* tetragonal WSi2 [I4/mmm], -1.5% biaxial strain in the (100) plane: PET-OMat-S (machine-learned potential) atomic volume 13.4 Å³ per atom; vs measured: unstrained WSi2 (I4/mmm): volume = 13.48 Å³/atom (diffraction)
* WMoO6 [Cmcm], -1.5% biaxial strain in the (001) plane: DFT (LDA) strain energy 10.01 meV per atom, average in-plane stress (tensile positive) -7.910 GPa
* ordered MnZr<sub>0.5</sub>Ti<sub>0.5</sub>O<sub>3</sub> [R3], +2.4% (0001) biaxial strain: DFT-PBEsol (remark: not the ground state) maximum spin magnetic moment on a single atom 4.000 Bohr magnetons, average in-plane stress (tensile positive) 6.947 GPa
* HfZrV2O8 [C222]: DFT-PBE calculated density 5.452 g cm⁻³, mean nearest-neighbour distance 1.970 angstrom, a-axis lattice constant 5.483 angstrom, unit cell dimension b 10.12 angstrom, lattice parameter c 5.484 angstrom, average distance from the V site to its 6 nearest neighbors 1.963 angstrom
* ScNbN<sub>2</sub>Br<sub>2</sub> [P-6m2]: rSCAN density of states within about 0.2 eV of the Fermi energy 0.780 states/eV per atom
* ordered Sc<sub>0.5</sub>Al<sub>0.5</sub>N [P3m1]: DFT-r2SCAN (remark: without LO-TO splitting) top zone-centre optical mode 685 cm-1
* Fe2NiSi [F-43m], at 15 GPa: DFT-PBEsol density of states within about 0.2 eV of the Fermi energy 1.028 states/eV per atom, average Fermi velocity 2.678 10⁵ m/s, spin polarisation near the Fermi level -49.90 %, maximum spin magnetic moment on a single atom 2.345 Bohr magnetons
* wurtzite lithium chloride, under +3% shear between [0001] and [11-20]: DFT-PBEsol softest optical mode frequency at q = 0 (negative if unstable) 72.74 cm-1, average high-frequency dielectric constant 2.540, mean long-wavelength refractive index 1.594; vs measured: unstrained LiCl (Fm-3m): electronic permittivity = 2.75 (optical); unstrained LiCl (rocksalt, Fm-3m): refractive index = 1.66 (single crystal)
* RuNi<sub>3</sub>SiGe<sub>3</sub> [Pm]: optB86b-vdW density of states within about 0.2 eV of the Fermi energy 0.296 states/eV per atom
* orthorhombic tridymite (silicon(IV) oxide) [C222<sub>1</sub>]: Tersoff (force field) atomic volume 15.7 Å³ per atom; vs measured: volume = 15.08 Å³/atom (diffraction)
* Mo<sub>3</sub>SnS<sub>5</sub>Se<sub>3</sub> [P3m1]: PBE+D3(BJ) E<sub>form</sub> -0.63 eV/atom
* Al<sub>5</sub>P<sub>4</sub>Bi [I-4]: DFT-PBEsol elastic stiffness c13 57.63 GPa, elastic stiffness c33 112.7 GPa, elastic stiffness c44 52.32 GPa
* lithium metaarsenite (LiAsO<sub>2</sub>) [P4mm]: PBE+D3(BJ) atomic volume 11.8 Å³ per atom
* tetragonal NbHfPb2O6 [P4/mmm], -0.75% biaxial strain in the (001) plane: DFT-PBEsol a-axis lattice constant 4.041 angstrom, lattice parameter c 8.197 angstrom, calculated density 9.700 g cm⁻³, mean nearest-neighbour distance 2.187 angstrom, shortest Hf–neighbor distance in the first coordination shell 2.020 angstrom, d<sub>max</sub> from Hf to its first coordination shell 2.080 angstrom
* WTeO<sub>3</sub>Se<sub>3</sub> [Cmm2]: DFT (LDA) E<sub>form</sub> -0.62 eV/atom
* Al4Te2SeS [P31m]: PBE+D3(BJ) harmonic average of the effective mass of holes over crystal directions 0.335 mₑ, energy relative to the P3m1 ordering -3.463 meV per atom
* elemental phosphorus (P) [Cmce], +1.6% (010) biaxial strain: DFT (LDA) density of states within about 0.2 eV of the Fermi energy 0.047 states/eV per atom
* L12 Pt<sub>3</sub>Al, +0.8% (001) biaxial strain: DFT-PBEsol atomic volume 14.7 Å³ per atom
* Na<sub>2</sub>CoHfO<sub>4</sub> [C2/m]: PET-OMat-S (machine-learned potential) bulk modulus K 101 GPa
* PbHg2ZnTe4 [Pmm2], -0.5% biaxial strain in the (001) plane: DFT-HSE06 computed E<sub>gap</sub> 0.63 eV
* LuScO3 [Pnma], on the lattice of GdScO3: HSE03 computed E<sub>gap</sub> 5.85 eV
* half-Heusler HfPdSn: GW (G0W0@PBEsol) computed direct gap E<sub>g</sub>,dir 1.837 eV
* Lu<sub>4</sub>CoNi<sub>2</sub>Ge<sub>12</sub> [Pmm2]: DFT-PBE atomic volume 18.2 Å³ per atom
* wurtzite InN [P63mc]: PET-MAD-S 1.6 (machine-learned potential) bulk modulus K 139 GPa; vs measured: bulk modulus = 139 GPa (wurtzite, X-ray)